Zn3MgO4 in #115, +1% biaxial strain in the (001) plane by DFT (PBEsol) => calculated energy gap 1.13 eV; vs measured: Mg0.25Zn0.75O (alloy, wurtzite, P63mc): band gap 3.8 eV (film, 300 K, optical absorption)
Zr6ZnSn in Pm-3 by DFT-LDA => volume 20.3 Å3/atom
TlCaO6I in #149 by DFT (PBEsol) (remark: without LO-TO splitting) => highest Γ-point phonon frequency 671 cm-1
TlMgGaI2Br4 in C2 by r2SCAN meta-GGA => average electron effective mass 0.88 m_0
In2Cu2Co in #156 by optPBE-vdW => volume 17.0 Å3/atom
Zn3HgMg2S6 in #156 by DFT (PBEsol) (remark: doubtful) => static εr 9.8
MgMn4Nb in #216 by WC => magnetic moment 1.27 μB per atom
Ga4Al2N4SbP in Cm, +3% biaxial strain in the (100) plane, other dimensions held by r2SCAN meta-GGA => electronic DOS in a window of about ±0.4 eV centered on the Fermi energy 0.082 states/eV per atom, E(ε) − E(0) 25.50 meV per atom, average in-plane stress (σxx + σyy)/2 (tensile > 0) 8.673 GPa
SrAsPN4 in #9 by PET-MAD-S 1.6 (machine-learned potential) => lowest zone-centre optic mode frequency (negative when imaginary) 98.16 cm-1
WCaSe4 in #88 by M08-HX => calculated energy gap 3.36 eV
MgB2S4 in #87 by DFT (PBEsol) => average electron effective mass 0.60 m_0
HgLi2Br2I2 in #1 by r2SCAN meta-GGA => calculated minimum direct band gap 2.568 eV